First-principles data

## wurtzite indium monophosphide
GGA-PBEsol results
isotropic shear modulus μ (Hill approximation): 32.21 GPa
modulus of elasticity (Hill average): 83.42 GPa
elastic tensor component C11: 114.4 GPa
elastic tensor component C12: 49.84 GPa
elastic tensor component C13: 37.47 GPa
expt.: InP (F-43m): shear modulus = 33 GPa, Young's modulus = 86 GPa

## RuPb2TaO6 (Fm-3m, #225)
PET-OMat-S (machine-learned potential) results
bulk modulus B0: 177 GPa

## zinc blende gallium monoarsenide
r²SCAN results
cell volume per atom: 23 Å3/atom
expt.: volume = 22.59 Å³/atom (diffraction)

## NiFe (C2/m, #12), +1.6% uniaxial strain along [001]
revTPSS results
net magnetization: 1.7 μB/atom
expt.: unstrained Fe0.5Ni0.5 (alloy, Fm-3m): saturation moment per atom = 1.69 μB (experimental value quoted from Swartzendruber et al.)

## TaVP2 (C2), +1% biaxial strain in the (001) plane
GGA-PBEsol results
cell volume per atom: 15 Å3/atom

## Ge6SSe3Te2 (C2/m, #12)
GGA-PBEsol results
ΔHf: -0.2 eV/atom

## calcite-type strontium carbonate, +3% uniaxial strain along [1-100]
GGA-PBEsol results
calculated minimum direct energy gap: 4.806 eV

## elemental antimony (P63/mmc, #194)
GGA-PBE results
density of states N(E) averaged over approximately EF ± 0.2 eV: 0.689 states/eV per atom
mean magnitude of the group velocity on the Fermi surface: 10.77 10⁵ m/s

## Pb2SnTiO6 (P4mm, #99)
GGA-PBEsol results
ΔHf: -1.9 eV/atom

## YSc2GaN4 (P2/m, #10)
GGA-PBEsol results
remark: without LO-TO splitting
highest optical phonon frequency at Γ: 657 1/cm

## Zr3TiS8, 2D form
r²SCAN results
ΔHf: -1.7 eV/atom

## NbZr3O8 (I4/mmm, #139), at 6 GPa
GGA-PBE results
cell volume per atom: 11 Å3/atom

## NiCuSnBi (Pmm2)
GGA-PBEsol results
remark: doubtful: it includes the strain energy of another functional's geometry
ΔHf: -0.1 eV/atom

## Sc3Al2InN6 (C2/m, #12), +3% biaxial strain in the (001) plane, other dimensions held
GGA-PBEsol results
⟨σ∥⟩ (tension positive): 13.32 GPa

## Sr2TiRuO6 (P4/mmm, #123), -0.75% biaxial strain in the (001) plane
GGA-PBEsol results
density of states N(E) averaged over approximately EF ± 0.2 eV: 0.333 states/eV per atom
E(ε) − E(0): 1.913 meV atom⁻¹
⟨σ∥⟩ (tension positive): -3.254 GPa

## silver chromium disulfide (R3m, #160), +2% uniaxial strain along [0001]
GGA-PBE results
cell volume per atom: 19 Å3/atom
expt.: unstrained AgCrS2 (R3m): volume = 18.11 Å³/atom (diffraction)

## Mn2FeCo (Immm, #71)
GGA-PBEsol results
calculated energy gap: 0.0 eV

## AuCu2Pt (F-43m, #216)
GGA-PBE results
crystallographic density Dx: 14.63 g/cm³
nearest-neighbor distance averaged over all atoms: 2.675 Å
lattice parameter a: 6.177 Å
Pt-site bond length averaged over the 8 nearest neighbours: 2.675 Å

## BaZrO2Se (P4/mmm, #123), at 10 GPa
HSE06@PBE results
calculated energy gap: 2.7 eV

## Ba2TiSnO6 (Fm-3m, #225), -2.4% biaxial strain in the (001) plane
GGA-PBEsol results
remark: without LO-TO splitting
highest optical phonon frequency at Γ: 805 1/cm

## PbAs2S4 (Pnma, #62), +1.5% biaxial strain in the (010) plane
GGA-PBE results
cell volume per atom: 24 Å3/atom
expt.: unstrained PbAs2S4 (Pnma): volume = 23.16 Å³/atom (diffraction)

## BaCaZr2O6 (Cmmm, #65)
r²SCAN results
lattice parameter a: 8.157 Å
unit-cell parameter b: 8.289 Å
c-axis lattice parameter: 4.184 Å
crystallographic density Dx: 5.351 g/cm³
nearest-neighbor distance averaged over all atoms: 2.204 Å

## KLiTa2O6 (R3, #146)
LDA results
calculated minimum direct energy gap: 2.776 eV

## NaBiZr2O6 (R3), +2% biaxial strain in the (10-10) plane
GGA-PBEsol results
cell volume per atom: 14 Å3/atom

## GST-124, 2D form
GGA-PBE results
lowest ω_opt(Γ) (< 0 if imaginary): 27.34 1/cm

## ScNb3Al12 (P4mm, #99)
MACE-MPA-0 (machine-learned potential) results
isotropic shear modulus μ (Hill approximation): 72.10 GPa
modulus of elasticity (Hill average): 181.7 GPa
elastic tensor component C11: 197.9 GPa
elastic tensor component C12: 112.4 GPa
elastic tensor component C13: 82.08 GPa
elastic tensor component C33: 190.8 GPa

## WMoSe4 (P-6m2), +0.75% biaxial strain in the (0001) plane
PBE+D3(BJ) results
cell volume per atom: 20 Å3/atom

## skutterudite iridium triantimonide
HSE06 results
calculated minimum direct energy gap: 0.593 eV

## MnFeNi6 (P4/mmm, #123)
GGA-PBE results
ΔHf: -0.1 eV/atom

## LuAlTa2O8 (P2, #3), on the lattice of LuScTa2O8
GGA-PBE results
calculated minimum direct energy gap: 3.634 eV

## Zr2Ti3 (R-3m, #166)
revPBE results
calculated energy gap: 0.0 eV

## β-germanium(II) telluride
GGA-PBEsol results
cell volume per atom: 26 Å3/atom
expt.: volume = 26.81 Å³/atom (diffraction)